compound, symmetry, case, theory, remark, result, observed
magnesium oxide, "Fm-3m, no. 225", -0.75% uniaxial strain along [110], CHGNet 0.3.0 (machine-learned potential), -, volume per atom 10 Å³ per atom, unstrained MgO (Fm-3m): volume = 9.33 Å³/atom (diffraction)
zinc silicon nitride, "R3m, no. 160", -1.2% biaxial strain in the (0001) plane, LDA, without LO-TO splitting, top zone-centre optical mode 1035 cm-1, -
ordered GeS0.5Se0.5, -, "2D slab, -1% biaxial strain in its plane", PBE, doubtful, ionization potential (IP) 4.2 eV, -
Fe6PtPd, "P4/mmm, no. 123", -, PBEsol, -, ΔE_f 0.0 eV atom⁻¹, -
ThTc2Si2, "I4/mmm, no. 139", -0.8% biaxial strain in the (001) plane, r2SCAN, without LO-TO splitting, top zone-centre optical mode 387 cm-1, -
Ba2ZrTiO6, P4/mmm, at 8 GPa, PBEsol, -, volumetric strain -4.167 %, -
B2NSb, "R3m, no. 160", -, PBEsol, -, density of states N(E) averaged over approximately E_F ± 0.2 eV 0.206 states/eV per atom; avg. Fermi velocity v_F 4.847 10⁵ m/s, -
CdSnSb2, R3m, -, PBEsol, -, ΔE_f 0.0 eV atom⁻¹, -
ScIn3Ga2N6, "Cm, no. 8", -, HSEsol, -, theoretical E_g 1.9 eV, -
CuPt-ordered GaAlAs2, R3m, -, PET-OMat-S (machine-learned potential), without LO-TO splitting, top zone-centre optical mode 348 cm-1, -
LaYGa2O6, "R32, no. 155", at 10 GPa, HSE06@PBE, -, theoretical E_g 5.7 eV, -
ordered SnSe0.5Te1.5, "P-6m2, no. 187", -, rev-vdW-DF2, -, density of states N(E) averaged over approximately E_F ± 0.4 eV 0.542 states/eV per atom, -
Li2BiSbO6, "R3, no. 146", -0.8% biaxial strain in the (0001) plane, PBEsol, doubtful, reciprocal of the direction-averaged inverse hole effective mass 3.228 m_0, -
HfTiFe4, P-3m1, -, PBE, -, maximum site-projected spin moment 1.800 μ_B, -
AlB2-type YB2, P6/mmm, -, LDA, -, density of states N(E) averaged over approximately E_F ± 0.2 eV 0.334 states/eV per atom; avg. Fermi velocity v_F 5.971 10⁵ m/s, -
ordered Hf0.25Zr0.25Ti0.5O2, "Pmmm, no. 47", -1% biaxial strain in the (001) plane, PBE, -, distance from O to its farthest first-shell neighbor 2.103 Å; perpendicular strain ε_⊥ along the (001) normal 0.382 %, -
hcp technetium, -, -, r2SCAN, -, density of states N(E) averaged over approximately E_F ± 0.2 eV 0.997 states/eV per atom; avg. Fermi velocity v_F 5.404 10⁵ m/s, -
LuYTa2O8, C2, -, PBE, doubtful, cell parameter along the b axis 11.02 Å; average nearest-neighbor distance at the 8-coordinate Lu site 2.351 Å, -
Fe13Co3, "P4/mmm, no. 123", +1.5% biaxial strain in the (001) plane, PBE, -, volume per atom 12 Å³ per atom, -
W2Se3Te, -, "sheet, +2.25% uniaxial strain in its plane, at right angles to a shortest lattice vector", r2SCAN, doubtful, conduction band minimum below the vacuum level 4.0 eV, -
LiFeH4, "Cmmm, no. 65", -, LDA, -, net magnetic moment μ 0.3 μB/atom, -
ordered Cd0.25Hg0.25Zn0.5S, "P3m1, no. 156", at 8 GPa, MACE-MPA-0 (machine-learned potential), -, volume per atom 21 Å³ per atom, -
Ru2CuNi, "Pmmm, no. 47", -, LAK, -, density of states N(E) averaged over approximately E_F ± 0.2 eV 1.026 states/eV per atom; avg. Fermi velocity v_F 3.685 10⁵ m/s, -
CrTaO4, I41md, +1% biaxial strain in the (001) plane, SevenNet-0 (machine-learned potential), -, E_strained − E_unstrained 2.158 meV atom⁻¹; avg. in-plane stress (+ = tension) 3.010 GPa, -